Computed values

Task: estimate the PBEsol result for Ta2LuGe2 [I4/mmm].
Answer: atomic volume 18.6 Å^3/atom

Measurements on SnO2 (P42/mnm) find a volume of 11.91 Å³/atom (diffraction).
Task: estimate the SOGGA result for rutile SnO2 [P42/mnm].
Answer: atomic volume 12.2 Å^3/atom

Task: estimate the HSE06 result for AlInSbBi [Pmm2].
Answer: atomic volume 33.5 Å^3/atom

Q: What does r²SCAN give for zinc-blende BeS [F-43m]?
A: The atomic volume is 14.5 Å^3/atom.

Q: What does PET-MAD-S 1.6+D3(BJ) (machine-learned potential) give for LiNbRhTl [F-43m]?
A: The atomic volume is 15.9 Å^3/atom.

Task: estimate the PBEsol result for ZrHfN2O [I4mm] (at 9 GPa).
Answer: atomic volume 16.5 Å^3/atom

Task: estimate the OFR2 result for KCsH2Cl4 [I422].
Answer: atomic volume 26.0 Å^3/atom

Task: estimate the MS0 result for GaAlPSb [Pmm2] (+2% biaxial strain in the (010) plane).
Answer: atomic volume 25.3 Å^3/atom

In the lab, Na2K (P63/mmc) shows a volume of 49.76 Å³/atom (diffraction).
Q: What does LDA give for Na2K [P63/mmc]?
A: The atomic volume is 41.9 Å^3/atom.

Task: estimate the PET-OMat-S (machine-learned potential) result for PtAl5 [P-3m1].
Answer: atomic volume 16.1 Å^3/atom

Task: estimate the TM result for NiB4 [R-3m].
Answer: atomic volume 7.1 Å^3/atom

Q: What does optPBE-vdW give for Mg2CaP2O8 [P-3]?
A: The atomic volume is 13.7 Å^3/atom.

Task: estimate the PBEsol result for SnInAlSrO6 [R3].
Answer: atomic volume 12.2 Å^3/atom

In the lab, PbO (P4/nmm) shows a volume of 19.67 Å³/atom (182 K, diffraction).
Task: estimate the LDA result for PbO [I4/m].
Answer: atomic volume 21.0 Å^3/atom

Task: estimate the r²SCAN result for AlGaV2O8 [Cm].
Answer: atomic volume 11.0 Å^3/atom

Measurements on CdSe (P63mc) find a volume of 28.05 Å³/atom (diffraction).
Q: What does rVV10 give for CdSe (cadmium selenide) [R-3m]?
A: The atomic volume is 29.9 Å^3/atom.